{"formula": "tetragonal Mn3Ir4", "sg": "I4/mmm", "xc": "PBEsol+DMFT", "calculated band gap [eV]": 0.0}
{"formula": "orthorhombic InGa4AlN6", "sg": "Pmm2", "xc": "DFT (LDA)", "calculated band gap [eV]": 1.5}
{"formula": "triclinic C18H10Cl2O2S2", "sg": "P-1", "xc": "GW (G0W0@HSE06)", "calculated band gap [eV]": 3.3, "measured": "optical gap = 2.08 eV (295 K, optical spectroscopy)"}
{"formula": "monoclinic CuBiO2", "sg": "P2_1/m", "xc": "DFT (LDA)", "calculated band gap [eV]": 0.8}
{"formula": "Na2Co2TeO6", "sg": "C2/m", "xc": "LDA+U", "remark": "doubtful: the cells may differ in a second way, such as a distortion that only some of them made, so their differences needn't come from the stated change", "calculated band gap [eV]": 0.4}
{"formula": "orthorhombic CIF3", "sg": "Cmc2_1", "case": "-0.75% biaxial strain in the (010) plane", "xc": "HSE06+D3", "calculated band gap [eV]": 4.7}
{"formula": "Pd3Cu7", "sg": "C2/m", "case": "+2.4% uniaxial strain along [001]", "xc": "DFT-HSE06", "calculated band gap [eV]": 0.0}
{"formula": "rhombohedral WNb", "sg": "R-3m", "xc": "DFT-r2SCAN", "calculated band gap [eV]": 0.0}
{"formula": "triclinic CdGaAlSe3Te", "sg": "P1", "xc": "MS0", "calculated band gap [eV]": 2.1}
{"formula": "orthorhombic Ni6Cu5Al", "sg": "Immm", "case": "-1% uniaxial strain along [010]", "xc": "EV93", "calculated band gap [eV]": 0.0}
{"formula": "monoclinic V2Co3Pt", "sg": "C2", "xc": "PBEsol+DMFT", "calculated band gap [eV]": 0.0}
{"formula": "hexagonal AgGe", "sg": "P6/mmm", "xc": "DFT (LDA)", "calculated band gap [eV]": 0.0}
{"formula": "Cs2AgBiCl6 double perovskite", "xc": "evGW0@r2SCAN", "calculated band gap [eV]": 3.4, "measured": "optical gap = 2.61 eV (UV-vis absorption)"}
{"formula": "orthorhombic LiMgLa2Ru2Si4", "sg": "C222", "case": "+3% biaxial strain in the (001) plane", "xc": "DFT-r2SCAN", "calculated band gap [eV]": 0.0}
{"formula": "BaCaAg2As2", "sg": "P-3m1", "case": "+1.5% uniaxial strain along [11-20]", "xc": "GW (G0W0@HSE06)", "calculated band gap [eV]": 0.4}
{"formula": "trigonal MoPb2S4Se2", "sg": "P-3m1", "xc": "vdW-DF-cx", "calculated band gap [eV]": 0.0}
{"formula": "rhombohedral Ca2AuO2I", "sg": "R-3m", "case": "+1.5% biaxial strain in the (10-10) plane", "xc": "TASK", "calculated band gap [eV]": 3.4}
{"formula": "hexagonal NbAuGa", "sg": "P-6m2", "case": "on the lattice of ZrAuGa", "xc": "OFR2", "calculated band gap [eV]": 0.0}
{"formula": "orthorhombic ordered In0.5Ga0.25Al0.25N", "sg": "Amm2", "case": "-1% uniaxial strain along [100]", "xc": "DFT-HSE06", "calculated band gap [eV]": 1.9}
{"formula": "rhombohedral YRu", "sg": "R-3m", "xc": "r2SCAN+D3(BJ)-ATM", "calculated band gap [eV]": 0.0}
{"formula": "hexagonal Zr3Rh2Ga4", "sg": "P-6", "case": "at 16 GPa", "xc": "DFT-HSE06", "calculated band gap [eV]": 0.0}
{"formula": "Pd6NiAl", "sg": "P4/mmm", "xc": "optPBE-vdW", "calculated band gap [eV]": 0.0}
{"formula": "trigonal PbMgSnS3", "sg": "P3m1", "xc": "N12-SX", "calculated band gap [eV]": 0.6}
{"formula": "Mg2Ga", "sg": "P-62c", "xc": "DFT-HSE06", "calculated band gap [eV]": 0.0}